Computed values

Calculations on Bi2 Cl8 Hg3 S2 in C2/m with BLYP yield a formation energy of -0.7 eV per atom. With PBE0, we obtain for chalcopyrite copper aluminum disulfide in I-42d an isotropic shear modulus of 36.5 GPa, an isotropic Young's modulus of 95.2 GPa, an isotropic Poisson's ratio of 0.306, an elastic constant C11 of 110 GPa, an elastic constant C12 of 63.9 GPa and an elastic constant C13 of 68.3 GPa. Calculations on CaMn2O4 in Pbcm with revPBE+D3 yield a volume of 11 Å³ per atom. Experiment gives it a volume of 10.64 Å³/atom (2 K, diffraction). With rVV10, we obtain for RhAs3 in Im-3 a formation energy of -0.4 eV per atom. Calculations on zinc-blende BeSe in F-43m (on the r2SCAN structure) with r²SCAN with independent particles and HSE06's gap, where absorption reaches 1 per μm (remark: by direct transitions alone, 1.91 eV above the indirect gap) yield a calculated optical gap of 5.40 eV. In experiments on BeSe (F-43m), the band gap is 4.0 eV. With BEEF-vdW, we obtain for CsGdZnTe3 in Cmcm a lattice constant a of 4.516 Å, a lattice constant b of 17.331 Å and a lattice constant c of 11.947 Å. Experimentally, it has a = 4.416, b = 16.715, c = 11.699 Å (153 K, diffraction, on the paper's own axes). With r²SCAN+D3, we obtain for Zn2GeO4 in R-3 a lattice constant a of 14.204 Å and a lattice constant c of 9.496 Å. As measured, it has a = 14.19, c = 9.46 Å (R-3). With r²SCAN+U, we obtain for Ba1 O11 V6 in P6_3/mmc a volume of 11 Å³ per atom.